Na5LiF6 in P-3m1 was studied in PW91, where its electron effective mass equals 0.61 m_0.
Within RPBE, RuCoNi2Al5 in Pmm2 is found to have a net magnetic moment μ of 0.22 μB per atom.
delta-MoN in P63mc (-1.5% biaxial strain in the (0001) plane) was studied in revPBE, where its N(E) within ~0.4 eV of E_F equals 0.422 states/eV per atom.
BiSbSeTe2 in Cm ((001)-plane biaxial strain: -1%) was studied in PBE+D3(BJ), where its longest Se bond length in the first coordination shell equals 2.891 Å and its ε_zz (z normal to the (001) plane) equals 0.947 %.
Experimentally, WP (Pnma) has a volume of 14.39 Å³/atom (diffraction). Within rev-vdW-DF2, WP in I4_1md is found to have a cell volume per atom of 14.6 A^3/atom.
Y3TiO6 in P-62m (+2.25% biaxial strain in the (0001) plane) was studied in PBEsol, where its cell volume per atom equals 17.2 A^3/atom.
Within PBE, CrMn2Te3 in C2/m is found to have a net magnetic moment μ of 0.12 μB per atom.
Hf2TiCN2 in Imm2 ((001)-plane biaxial strain: +1.5%) was studied in LAK, where its N(E) within ~0.2 eV of E_F equals 0.312 states/eV per atom.